Crystal & Symmetry & Case & Theory & Remark & Result & measured \\
\hline
Na3MoCl6 & P-31c & - & r²SCAN+U & - & V/N 25.1 A^3/atom & volume = 25.05 Å³/atom (293 K, diffraction) \\
TiF$_4$ & I4/mmm, #139 & ISPIN = 1 & r²SCAN+U & - & V/N 12.2 A^3/atom & - \\
Th$_2$Rh$_5$B$_4$ & Fmmm, #69 & - & DFT (r2SCAN) & - & volumetric mass density 10.95 g/cm³; cohesive energy E$_c$ 6.52 eV/atom; Fermi-level density of states 0.427 per eV per atom & - \\
K$_2$NaScBr$_6$ & Fm-3m, #225 & - & hybrid DFT (HSE06) & - & calculated E$_g$ (direct) 4.51 eV & - \\
Ca$_8$Mg$_8$Ti$_3$Si$_5$O$_{32}$ & Pm, #6 & - & r²SCANh & - & enthalpy of formation -3.24 eV/atom & - \\
O3-NaScO$_2$ & R-3m, #166 & - & DFT (PBE) & - & G 70 GPa; modulus of elasticity in tension 171 GPa & - \\
Sn$_2$BrF$_3$ & P-3m1, #164 & - & hybrid DFT (HSE06) & - & calculated VBM–CBM gap 3.30 eV & - \\
HfGeF8 & P42/m & - & r²SCAN+rVV10 & - & enthalpy of formation -3.32 eV/atom & - \\
Li5Mg3MoO8F & R3 & - & DFT (r2SCAN) & - & enthalpy of formation -2.57 eV/atom & - \\
HfWS & P4/nmm, #129 & - & r²SCAN+rVV10 & - & V/N 17.3 A^3/atom & - \\
CrTi$_2$S$_4$ & C2/m, #12 & - & DFT (r2SCAN) & - & volumetric mass density 3.85 g/cm³; energy above the convex hull of competing phases 1 meV atom⁻¹; cohesive energy E$_c$ 4.97 eV/atom; Fermi-level density of states 0.31 per eV per atom & - \\
MoMnP2 & P63/mmc & no spin & DFT (r2SCAN) & - & bulk modulus B$_0$ 218 GPa & - \\
Sr$_3$Ga$_2$Sn$_2$ & Immm, #71 & - & DFT (r2SCAN) & - & enthalpy of formation -0.72 eV/atom & - \\
Sr$_2$SiSe$_4$ & Ama2, #40 & - & HSEsol & - & magnetization M 0.00 μ_B/atom & - \\
CsNa$_2$Pb$_2$F$_7$ & I4/mmm, #139 & - & DFT (r2SCAN) & - & magnetization M 0.00 μ_B/atom & - \\
CsFeF$_4$ & I-42m, #121 & - & r²SCAN+U & - & calculated E$_g$ (direct) 5.22 eV & - \\
RbLaBe4P4 & P4/mmm & no spin & DFT (r2SCAN) & - & enthalpy of formation -0.74 eV/atom & - \\
BaY$_2$F$_8$ & C2/m, #12 & - & DD-r²SCANH with spin-orbit coupling & - & calculated VBM–CBM gap 12.48 eV & - \\
ScNbS$_2$Br$_5$ & C2/m, #12 & - & hybrid DFT (HSE06) & - & calculated E$_g$ (direct) 2.51 eV & - \\
Sr$_2$LuVO$_6$ & Cmc2$_1$, #36 & - & DFT (r2SCAN) & - & enthalpy of formation -3.22 eV/atom & - \\
Cs$_3$CuCl$_5$ & C2/c, #15 & - & r²SCAN+rVV10 & the magnetic order is undecided & maximum local magnetic moment 0.58 μ_B; spontaneous magnetization 0.04 T; E(lowest non-FM order) − E(FM) 0.0 meV per magnetic atom & - \\
EuSiF$_6$ & R-3m, #166 & - & r²SCAN+U, with Eu²⁺ and U = 5 eV & - & lowest-lying empty 4f level position calculated with r2SCAN + Hubbard U 14.6 eV; energy position of the topmost occupied 4f state from r²SCAN+U 3.6 eV & - \\
Na$_2$HgSe$_2$ & P3m1, #156 & - & r²SCAN+rVV10 & - & magnetization M 0.00 μ_B/atom & - \\
ScFe4P12 & Im-3 & - & DFT (r2SCAN) & - & enthalpy of formation -0.47 eV/atom & - \\
Cs$_2$HgCl$_4$ & Ama2, #40 & - & r²SCAN+rVV10 & - & volumetric mass density 4.02 g/cm³; cohesive energy E$_c$ 2.78 eV/atom & - \\
YCoGa$_2$ & Cmcm, #63 & - & DFT (PBE) & - & V/N 17.5 A^3/atom & - \\
Zr$_6$OsPd$_2$ & P-62m, #189 & - & DFT (PBEsol) & - & volumetric mass density 8.94 g/cm³; Fermi-level density of states 1.02 per eV per atom & - \\
SrAl$_2$NF$_5$ & Immm, #71 & - & DFT (r2SCAN) & - & magnetization M 0.00 μ_B/atom & - \\
TlMnF$_4$ & C2/c, #15 & - & r²SCAN+U & - & enthalpy of formation -2.57 eV/atom & - \\
Li$_2$CuAlP$_2$ & I-42d, #122 & - & r²SCAN+rVV10 & - & V/N 14.8 A^3/atom & - \\
Nb$_9$Se & C2/m, #12 & - & r²SCAN+rVV10 & - & V/N 17.8 A^3/atom & - \\
LiC2O4(BF4) & Cm & - & DFT (r2SCAN) & - & V/N 12.6 A^3/atom & - \\